Calculated properties

Pd (Fm-3m), under biaxial strain of -0.8% in the (110) plane; LAK; volume 16.3 Å³ per atom; vs experiment: unstrained Pd (Fm-3m): volume 14.75 Å³/atom (diffraction)
Hg4SeTe3 (P3m1); r²SCAN+D3(BJ); volume 33.4 Å³ per atom
SrCaAu2Ga2 (P-3m1), -1.5% [1-100] uniaxial strain; SevenNet-0 (machine-learned potential); volume 23.9 Å³ per atom
In3GaN4 (Cm); PBEsol; volume 14.4 Å³ per atom
Pt2CuZn (Pmm2); r2SCAN; volume 14.0 Å³ per atom
Pb3SeO4I2 (Amm2); r2SCAN; volume 22.2 Å³ per atom
TaNbVSi6 (P2); PBEsol; volume 13.8 Å³ per atom
PtHg2Zn3 (P4/mmm); PET-MAD-S 1.6 (machine-learned potential); volume 17.2 Å³ per atom
CsMgAgS2 (Cmme); PBEsol; volume 26.5 Å³ per atom
CoCuCrS4 (P222); LDA (remark: doubtful); volume 18.0 Å³ per atom
Hg2SnSiAs4 (I-4); SevenNet-0 (machine-learned potential); volume 27.7 Å³ per atom
RbMg4P2Bi (R-3m); r2SCAN; volume 27.0 Å³ per atom
RbAuSe2 (P4/mbm); SevenNet-l3i5 (machine-learned potential); volume 31.1 Å³ per atom
BaAl2SnO6 (P-3m1); r²SCAN+D3(BJ); volume 12.6 Å³ per atom
Cd2Zn3S2Se3 (Imm2); r²SCAN+D4; volume 23.4 Å³ per atom
ZnVN2 (R-3m); LDA; volume 8.9 Å³ per atom